Calculated properties

At the r2SCAN level, the (10-10) face of h-zirconium ruthenium phosphide (P-62m, hexagonal) (film thickness 22.2 Å) (remark: doubtful: it includes the strain energy of another functional's geometry) shows a surface energy of 2.38 J/m².

At the PBE+D3 level, the (110) face of rock salt zinc monoxide (Fm-3m, cubic) (film thickness 9.2 Å) shows a work function of 5.27 eV. In the lab, ZnO (P63mc) shows a work function of 4.65 eV.

According to SevenNet-l3i5 (machine-learned potential), the (100) face of ThCo2Sn2 (P4/nmm, tetragonal) (film thickness 4.4 Å) has a surface energy of 0.92 J/m².

At the LDA level, the (110) face of IrPt3 (P4/mmm, tetragonal) (film thickness 7.9 Å) (remark: doubtful: it includes the strain energy of another functional's geometry) shows a surface energy of 2.60 J/m².

According to optB88-vdW, a neutral Ga vacancy (site 1 of 2) in InGa2P3 (P63mc) (36-atom cell, from the pure elements) (remark: doubtful: it includes the strain energy of another functional's geometry) has a defect formation energy of 3.60 eV.

At the HSE03 level, a two-dimensional crystal of indium(II) telluride (InTe) shows an electron affinity of 3.78 eV.

At the PBE level, indium(II) selenide (InSe) (Pnnm, orthorhombic) shows a volume of 28.8 Å³ per atom.

At the PBEsol level, the neutral point defect Ga_Al in GaAlO3 (R-3, rhombohedral) (40-atom supercell, elemental reference states) shows a defect formation energy of 3.06 eV.

According to PBEsol, monoclinic scandium sesquioxide has an energy of formation of -3.59 eV per atom. Measurements on Sc2O3 (Ia-3) find a formation enthalpy of -3.95 eV/atom (298 K).

According to PBE, the (001) face of titanium(IV) oxide(B) (film thickness 18.8 Å) (remark: doubtful: it includes the strain energy of another functional's geometry) has a surface energy of 0.33 J/m². Measurements on TiO2 (rutile, P42/mnm) find a mean surface energy of 2.2 J/m² (anhydrous surface).

According to LDA, the neutral point defect V_Mn in Mg3MnTe4 (P-4m2, tetragonal) (32-atom supercell, elemental reference states) (remark: doubtful: it includes the strain energy of another functional's geometry) has a defect formation energy of 0.93 eV.

At the PBEsol level, the (110) face of beta-carborundum (15.5 Å thick hydrogen-passivated film) shows an ionization potential of 5.04 eV.

According to PBEsol, a (110)-oriented slab of Au5Ag (thickness ≈ 8 Å, indexed as {210} in the underlying cubic cell, Pd substituted for the outermost Au) has a mean distance to the nearest neighbour of 2.726 Å, a height between the outermost atoms of 6.771 Å and a distance from a replaced site to the nearest atom of the rest of the film of 2.662 Å.

At the RPBE level, Cd2Ag2AsPO8 (Amm2, orthorhombic) shows a calculated band gap of 0.62 eV.

According to HSE06@PBE, a sheet of PtSSe (remark: doubtful: the k-points may have missed a band edge, or a crossing of bands) has a calculated band gap of 2.27 eV.

At the PET-OMat-S (machine-learned potential) level, the (11-20) surface of MgZnO2 (P-6m2) (5.2 Å film) shows a surface energy of 1.07 J/m².

At the r²SCAN+SOC level, the (010) face of ordered Hf0.5Ti0.5Si (Pmc2_1, orthorhombic) (film thickness 10.3 Å) shows a density of states within about 0.2 eV of the Fermi level of 0.643 states/eV per atom.

At the PBE level, lithium nickel dioxide (LiNiO2) (C2/m, monoclinic) shows a volume of 8.6 Å³ per atom.

According to PBE+D3(BJ), the point defect Sb_P in palladium thiophosphate (Pd3P2S8) (P-3m1, trigonal) (1 out of 4) has a lattice constant a of 6.821 Å, a lattice constant c of 7.391 Å, a mean distance from the doped site to its 4 nearest neighbours of 2.407 Å and a change in volume per atom of 2.783 %.

According to PBEsol, the neutral point defect V_Si in ordered Ge0.875Si0.125 (P3m1, trigonal) (32 atoms/cell) has a mean outward shift of the defect site's first shell of neighbours of -0.243 Å and a largest shift of a host atom of 0.606 Å.

At the PBE level, ordered GeTe0.25S0.75 (R3m, rhombohedral) (remark: doubtful: the cell and its end members may not have kept one structure) shows an energy of mixing from GeTe and GeS in the R3m structure of 28.99 meV/atom.

At the mBJ level, the point defect As_S (next to 3 Cd and 1 Zn) in Cd2ZnS2Se (P3m1, trigonal) (12.5% As substitution) shows a largest spin moment on one atom of 0.348 μB.

According to LAK, a neutral O interstitial in wurtzite MgTe (P63mc) (36-atom cell, Mg-rich) (remark: doubtful: it includes the strain energy of another functional's geometry) has a defect formation energy of -1.44 eV.

According to PET-OMat-S (machine-learned potential), CsCl-type LiAg has a volume of 16.1 Å³ per atom. Experimentally, LiAg (Pm-3m) has a volume of 15.90 Å³/atom (diffraction).

At the PBEsol level, the (100) surface of HfTiO4 (I-4m2) (3.9 Å film) shows an electron affinity of 3.50 eV.

At the PET-MAD-S 1.6 (machine-learned potential) level, the (11-20) surface of Li2HCl (R-3m) (8.3 Å film) shows a surface energy of 0.35 J/m².

According to BLYP, the neutral point defect V_Ni in Pt3NiAl4 (R3, rhombohedral) (32 atoms/cell) (remark: doubtful) has a density of states within about 0.4 eV of the Fermi level of 0.214 states/eV per atom.

At the PBE level, ordered Sc0.5Ga0.5N (P4/mmm, tetragonal) shows a volume of 10.8 Å³ per atom.

According to r2SCAN, the (001) face of Ge2Si (C2/c, monoclinic) (12.9 Å thick hydrogen-passivated film) has an ionization potential of 4.62 eV.

According to PBE, the (10-10) face of Ta5NbN6 (P-62m, hexagonal) (film thickness 13.5 Å) has a work function of 4.69 eV.

At the PBEsol level, ordered Sn0.5Ge0.25Si0.25O2 (P-1, triclinic) shows an energy of formation of -1.94 eV per atom.

At the r2SCAN level, aurostibite (gold diantimonide) shows a density of states within about 0.4 eV of the Fermi level of 0.393 states/eV per atom.